Calculated properties

Q: What does DFT-r2SCAN give for zinc-blende FeN (space group F-43m)?
A: The density of electronic states g(E) within roughly 0.2 eV on either side of the Fermi level is 0.557 states/eV per atom and the mean Fermi speed is 4.029 10⁵ m/s.

Task: estimate the DFT (LDA) result for ScH2Cl(11-20) (space group P6/mmm) (film 7.1 angstroms in thickness).
Answer: theoretical electronic band gap 0.7 eV

Task: estimate the DFT-PBE result for a (10-10)-oriented film of FeSi (~7 Å thick, outermost Si replaced by Pb).
Answer: WF 4.3 eV

Task: estimate the DFT-PBE result for a two-dimensional crystal of Zr3Cl2F4.
Answer: maximum phonon frequency at Γ (simulation cell) 449.8 cm⁻¹

Task: estimate the PET-OMat-S (machine-learned potential) result for InNi4Sb (space group P-6m2).
Answer: wavenumber of the lowest-lying optical phonon at the Brillouin zone centre (negative if imaginary) 43.53 cm⁻¹

Task: estimate the DFT-r2SCAN result for NbTiC2(11-20) (space group R-3m) (film 9.3 angstroms in thickness).
Answer: WF 3.9 eV

Task: estimate the rev-vdW-DF2 result for TaHfCN(11-20) (space group R3m) (film 6.3 angstroms in thickness).
Answer: WF 4.0 eV

Q: What does PBE+D3(BJ) give for a two-dimensional crystal of ZrTe2 (space group P-3m1) (5-layer slab)?
A: The WF is 4.9 eV.

Task: estimate the DFT-PBEsol result for a silicon atom occupying an indium lattice site (site 1 of 4) in ordered In0.8Al0.2Sb (space group Cm) (1-in-12 replacement) (remark: doubtful).
Answer: substitution energy E_sub 0.9 eV

Q: What does DFT-PBE give for a boron atom occupying a silicon lattice site in Ge5Si (space group I-4m2) (1-in-5 replacement)?
A: The theoretical largest gap near E_F is 0.302 eV and the theoretical HOMO-LUMO gap is 0.000 eV.

Task: estimate the SevenNet-l3i5 (machine-learned potential) result for PbHfSi4N8 (space group P1).
Answer: shear modulus (VRH average) 83.40 GPa, Hill Young's modulus E_H 211.3 GPa, maximum phonon frequency at Γ (simulation cell) 991.4 cm⁻¹ and mixing energy relative to PbSi2N4 and HfSi2N4 in the Cc structure 5.388 meV/atom

Task: estimate the DFT-PBE result for the (11-20) surface of MgCdZn2O4 (space group P3m1) (8.4 Å film).
Answer: average distance from each atom to its closest neighbor 1.979 angstrom, distance between the top and bottom atomic planes of the slab 7.399 angstrom and min. internuclear distance 1.886 angstrom

Q: What does PET-OMAD-S (machine-learned potential) give for La4PN3 (space group Pm-3m)?
A: The volume per atom is 21 Å³ per atom.

Q: What does DFT-PBEsol give for a neutral N vacancy in w-BN (space group P63mc) (36-atom cell)?
A: The avg. 1NN radial relaxation around the defect (+ outward, − inward) is 0.032 angstrom and the largest displacement of a host atom is 0.091 angstrom.

Q: What does DFT-PBE give for the (001) surface of CaZnF4 (space group I41/a) (11.2 Å film)?
A: The ionisation energy is 8.3 eV.

Task: estimate the DFT-PBEsol result for NiCoFe2 (space group Pmmm).
Answer: magnetization M 1.9 μB/atom

Q: What does DFT-PBE give for Ga3Fe(001) (space group P4_2/mnm) (film 16.4 angstroms in thickness) (remark: doubtful)?
A: The theoretical electronic band gap is 0.0 eV.

Q: What does DFT-HSE06 give for a carbon atom occupying a nitrogen lattice site (next to 2 Ga and 2 Sc) in Al2Ga3ScN6 (space group Cm) (8.33% C doping)?
A: The theoretical HOMO-LUMO gap is 1.795 eV, the net spin magnetic moment per cell is 1 μ_B and the largest local magnetic moment (spin contribution) is 0.384 μ_B.

Task: estimate the DFT-PBEsol result for PdPtGe2(010) (space group Pmc2_1) (film 6.1 angstroms in thickness).
Answer: density of electronic states g(E) within roughly 0.2 eV on either side of the Fermi level 0.474 states/eV per atom

Q: What does Stillinger-Weber (force field) give for wurtzite CdS (space group P63mc)?
A: The shear modulus (VRH average) is 41.73 GPa, the Hill Young's modulus E_H is 102.0 GPa, the C11 is 118.8 GPa, the C12 is 34.39 GPa, the C13 is 30.02 GPa and the C33 is 123.2 GPa.
As measured, it has a shear modulus of 15 GPa (hexagonal, polycrystal, 293 K), a Young's modulus of 42 GPa (hexagonal, polycrystal, 293 K), a C11 of 86.5 GPa, a C12 of 52.08 GPa (B4 (α-ZnS type), 300 K), a C13 of 45.67 GPa (hexagonal, single crystal, 298 K) and a C33 of 94.8 GPa (single crystal, 298 K).

Task: estimate the DFT-PBE result for ordered Hf0.5Ti0.5O2(100) (space group Pmn2_1) (film 5.8 angstroms in thickness).
Answer: theoretical electronic band gap 4.0 eV
In the lab, Hf0.5Ti0.5O2 (orthorhombic, Pbcn) shows an optical gap of 3.42 eV (film, annealed, indirect allowed transition, XPS Hf:Ti 0.38:0.62, optical absorption).

Task: estimate the revPBE result for Mg3SeTe2 (space group Immm).
Answer: volume per atom 26 Å³ per atom

Q: What does DFT-HSE06 give for a neutral Hf vacancy (site 1 of 2) in Hf3ZrO8 (space group I-42m) (24-atom cell)?
A: The theoretical largest gap near E_F is 5.114 eV and the theoretical HOMO-LUMO gap is 5.114 eV.

Task: estimate the HSE06@PBE result for a sheet of Sb4SeTe5 (space group C2/m) (2 layers).
Answer: theoretical electronic band gap 0.6 eV

Q: What does DFT-r2SCAN give for neutral interstitial zirconium in InZr2C MAX phase (space group P6_3/mmc) (simulation box of 32 atoms)?
A: The density of electronic states g(E) within roughly 0.4 eV on either side of the Fermi level is 0.388 states/eV per atom.

Q: What does DFT-PBEsol give for a sheet of GeMoO3?
A: The length of lattice vector a is 4.816 angstrom, the average distance from each atom to its closest neighbor is 1.933 angstrom, the z_max − z_min of the atomic positions is 4.567 angstrom and the average nearest-neighbor distance around Mo (CN = 6) is 2.013 angstrom.

Task: estimate the PET-MAD-S 1.6 (machine-learned potential) result for MoTa (space group Pm-3m).
Answer: enthalpy of mixing ΔH_mix with respect to pure Im-3m molybdenum and Im-3m tantalum -209.6 meV/atom

Task: estimate the DFT-PBEsol result for Al2GaInO6 (space group R3).
Answer: length of lattice vector a 5.008 angstrom and lattice parameter c 13.56 angstrom

Q: What does DFT-PBE give for a neutral N vacancy (site 2 of 2) in Nb2CN (space group P-3m1) (48-atom cell)?
A: The density of electronic states g(E) within roughly 0.4 eV on either side of the Fermi level is 0.430 states/eV per atom.

Q: What does DFT-HSE06 give for SnGeSb2Te3Se2 (space group Cm)?
A: The theoretical electronic band gap is 0.0 eV.

Q: What does PBE+D3(BJ) give for a two-dimensional crystal of SnHfS2Se2 (space group Pm) (2-layer slab) (remark: doubtful)?
A: The WF is 5.9 eV.

Task: estimate the DFT-PBEsol result for N substituting for O (site 2 of 6) in Mg3CdZn2O6 (space group P3m1) (16.7% N) (remark: doubtful).
Answer: net spin magnetic moment per cell 0.300 μ_B and largest local magnetic moment (spin contribution) 0.200 μ_B